Calculated properties

formula; space group; case; measured; functional; remark; result
monoclinic Mg3Co3As4O16; P21/c, monoclinic; -; -; r²SCAN+U; -; net spin moment 0.00 μB per atom
MgV2Ru3; P-3m1; -; -; r²SCAN+rVV10; 39% if the elements aren't told apart; area fraction of the dominant facet family in the Wulff shape 24 %
cubic CsAlO2 (cesium aluminate); Fd-3m, cubic; (111) surface plane, atoms: as cut; -; r²SCAN+rVV10; -; "ionization potential (semilocal DFT) 5.53 eV; semi-local DFT electron affinity (EA) 0.14 eV"
MnPt5; C2/m; -; -; r2SCAN; -; "maximum local moment m_max 4.09 μB; magnetization 0.00 T; absolute value of the spin polarization at E_F 0.00 %; E(lowest non-FM order) − E(FM) -57 meV per magnetic atom"
monoclinic IrSbSe4; C2/m, monoclinic; -; -; r2SCAN; -; mean atomic volume 25.4 Å^3/atom
monoclinic PaBa2P3; C2/m, monoclinic; face: (0 0 1); -; r2SCAN; -; "average surface energy γ_avg of the Wulff particle 0.51 J m-2; area fraction of the dominant facet family in the Wulff shape 66 %; particle flatness (Wulff model) 1.02; elongation of the Wulff shape 1.03; Wulff shape sphericity Ψ 0.81; formation energy E_f of 5 nm NPs -1.235 eV atom⁻¹"
trigonal NbNa2I6; P321, trigonal; -; -; r²SCAN+rVV10; -; mean atomic volume 37.3 Å^3/atom
(110)-oriented orthorhombic ordered Hg0.25Cd0.75O surface; Pmn21, orthorhombic; -; -; r2SCAN; perhaps lowered by a distortion; specific surface energy 0.77 J m-2
rhombohedral SnZrO3; R-3, rhombohedral; silver at an interstitial site; -; the study of a defect (r²SCAN+rVV10, against HSE06's band edges); -; "ΔH_f of the defect at E_F = E_VBM + E_g/2 in its most favorable growth limit 1.79 eV; midgap interstitial formation energy E_form relative to the elemental phase 1.79 eV"
monoclinic BaTe2F10; C2/c, monoclinic; -; -; r²SCAN+rVV10; -; "D_calc 5.05 g/cc; decomposition energy ΔE_d (compound minus competing phases) -35 meV/atom; cohesive energy (E_coh) 4.04 eV atom⁻¹"
trigonal Ga2ZnSc3; P-3m1, trigonal; -; -; r2SCAN; -; mean atomic volume 18.5 Å^3/atom
BaGe; Cmcm; -; -; r2SCAN; -; average energy of a set of vacancies 1.18 eV
tetragonal MgNb2O6 (magnesium niobate); P-421m, tetragonal; -; MgNb2O6 (Pbcn): optical gap = 4.2 eV (single crystal, 15 K, optical absorption edge); HSE06; -; calculated energy gap 4.07 eV
monoclinic ordered CdSnSb0.5As1.5; C2, monoclinic; nickel at an interstitial site; -; the study of a defect (r²SCAN+rVV10, against HSE06's band edges); -; "ΔH_f of the defect at E_F = E_VBM + E_g/2 in its most favorable growth limit 1.70 eV; midgap interstitial formation energy E_form relative to the elemental phase 1.17 eV"
Hf9Mo4Si; P63/mmc; -; -; r2SCAN; -; "modulus of rigidity 63 GPa; elastic modulus 165 GPa"
monoclinic SnIn2I8; C2/m, monoclinic; -; -; r²SCAN+rVV10; -; E_form -0.56 eV atom⁻¹
tetragonal V4SrO9; P4/n, tetragonal; -; -; HSE06; -; E_form -2.77 eV atom⁻¹
orthorhombic MgIn2O4 (magnesium indium oxide); Imma, orthorhombic; -; -; r2SCAN; -; "D_calc 6.02 g/cc; decomposition energy ΔE_d (compound minus competing phases) 33 meV/atom; cohesive energy (E_coh) 4.69 eV atom⁻¹"
triclinic Ag2Te4O11; P-1, triclinic; -; -; HSE06; without LO-TO splitting; highest Γ-point phonon frequency 821 1/cm
sphalerite (zinc(II) sulfide); -; -; -; an optimally tuned hybrid (PBE-based, with a spin-orbit correction); -; calculated band gap indirectness (E_dir − E_g) from the optimally tuned hybrid 0.00 eV
LiZn2GaSe4; I-42m; (110) surface, atoms: as cut; -; r²SCAN+rVV10; -; "ionization potential (semilocal DFT) 5.59 eV; semi-local DFT electron affinity (EA) 3.34 eV"
rhombohedral Ca3Na2Cl8; R-3m, rhombohedral; -; -; r2SCAN; -; bulk elastic modulus 20 GPa
TaMoN2; Pmmn; (001) surface; -; r2SCAN; -; specific surface energy 1.65 J m-2
monoclinic ordered CuAlTe1.5Se0.5; C2, monoclinic; -; -; HSE06; -; E_form -0.58 eV atom⁻¹